Crystal; Space group; Case; Functional; Remark; Result; measured
Mg2Cd3SeSTe3; C2221; -; TPSSh; -; calculated direct band gap 1.951 eV; -
BeCu2GeS4; I-4; -1.5% biaxial strain in the (001) plane; HSE06; -; "calculated direct band gap 2.594 eV; median energy of optical excitations 7.070 eV; strain energy 2.977 meV per atom; average in-plane normal stress (+ tensile, − compressive) -1.796 GPa"; -
hexagonal strontium nickelate; -; at 6 GPa; GW (G0W0 from HSE06); -; "calculated direct band gap 3.970 eV; median energy of optical excitations 6.408 eV"; -
SnZnSSe; R3m; -; r²SCAN; -; calculated direct band gap 1.201 eV; -
C28H24N2O4Te4; P-1; -; DD-r2SCANH; -; calculated direct band gap 2.224 eV; -
Li2SnGeSe4; Cm; on the lattice of Li2SnGeS4; HSE06; -; "calculated direct band gap 1.663 eV; hole conductivity effective mass (directional harmonic mean) 0.267 mₑ"; -
β-tin(II) selenide; -; +3% biaxial strain in the (001) plane; M06-SX; -; calculated direct band gap 1.019 eV; unstrained SnSe (orthorhombic layered, Pnma): smallest direct gap = 1.06 eV (single crystal, 300 K, spectroscopic ellipsometry)
molybdenum(IV) telluride (MoTe2); P-6m2; -; mBEEF; -; calculated direct band gap 1.059 eV; MoTe2 (P63/mmc): smallest direct gap = 1.03 eV (room-temperature photoluminescence)
8H-carborundum; P63mc; -0.8% biaxial strain in the (11-20) plane; GFN1-xTB (tight binding); -; calculated direct band gap 2.835 eV; unstrained SiC (3C, F-43m): smallest direct gap = 6.0 eV (298 K)
Cs2Rb2AgAuP2; C2; +1.2% shear strain between [010] and [100]; DD-PBE0; -; calculated direct band gap 1.779 eV; -
Sr4SiGeO8; Cmmm; -; HSE06; -; calculated direct band gap 5.148 eV; -
Ba5P2OSe; P4/mmm; -; r²SCAN; -; calculated direct band gap 0.947 eV; -
In3Al4AsP6; R3m; -; GAM; -; calculated direct band gap 1.201 eV; -
ZrPt2S6; C2/m; -1% uniaxial strain along [010]; CAM-B3LYP; -; calculated direct band gap 4.775 eV; -
TeO3; P-421c; at 2 GPa; HSE06+D3(BJ); -; calculated direct band gap 1.926 eV; -
Cu2CdIn2Se5; Cm; +1.6% biaxial strain in the (001) plane, other dimensions held; HSE06; -; "calculated direct band gap 0.573 eV; strain energy 4.837 meV per atom; average in-plane normal stress (+ tensile, − compressive) 1.823 GPa"; -
Ag3GeF7; R3m; -; LDA; -; calculated direct band gap 0.689 eV; -
C12H6N2O2S2; P21/c; at 6 GPa; evGW0@r2SCAN; -; calculated direct band gap 2.062 eV; -
InAl3As2P2; P3m1; -1.5% uniaxial strain along [11-20]; DD-PBE0; -; calculated direct band gap 2.234 eV; -
C46H54Si2; P-1; -; HSE06+D3(BJ); doubtful: the cell isn't fully relaxed; "calculated direct band gap 1.825 eV; hole conductivity effective mass (directional harmonic mean) 2.259 mₑ"; -
Al2CuAgO4; P-6m2; -; HSE06; -; calculated direct band gap 3.579 eV; -
1T-HfSe2; P-3m1; +3% uniaxial strain along [0001]; rev-vdW-DF2; -; calculated direct band gap 1.389 eV; unstrained HfSe2 (1T, P-3m1): smallest direct gap = 2.02 eV (reflectivity)
BWO (Bi2WO6); C2/m; -4.5% uniaxial strain along [010], other dimensions held; B1WC; -; calculated direct band gap 3.253 eV; -
TeAsI; P21/m; -; sX-LDA; -; "calculated direct band gap 1.044 eV; energy relative to the P3m1 phase -2.01 meV per atom"; -
Li2BaGeO4; I-42m; -; HSE06; -; calculated direct band gap 5.751 eV; -
krypton (Kr); P63/mmc; -; HSE06+D3; -; "calculated direct band gap 8.647 eV; polycrystalline shear modulus in the Voigt-Reuss-Hill approximation 0.95 GPa; VRH-averaged elastic modulus E 2.41 GPa; E − E_fcc 0.44 meV per atom; VRH Poisson's ratio 0.265"; Kr (solid, Fm-3m): band gap = 11.6 eV (single crystal)
ZrTeFI; R3m; -; r2SCAN+rVV10+SOC; -; calculated direct band gap 0.754 eV; -
K4Na2SbBi; P-6m2; -2.4% uniaxial strain along [1-100]; HSE06; -; "calculated direct band gap 0.565 eV; strain energy 1.219 meV per atom; σ_uniaxial (tensile > 0) -0.749 GPa"; -
C12H4Cl4S4; P21/c; at 1 GPa; HSE06+D3(BJ); -; calculated direct band gap 3.210 eV; -
CdZnGeO4; P2/m; -; HSE06; -; "calculated direct band gap 2.633 eV; median energy of optical excitations 10.76 eV"; -
FrMnBi; P4/nmm; on the lattice of FrMnSb; HSE06; -; "calculated direct band gap 1.009 eV; largest local magnetic moment (spin contribution) 4.334 Bohr magnetons"; -
MgZn5S6; C222; -; PBEsol; -; calculated direct band gap 2.244 eV; -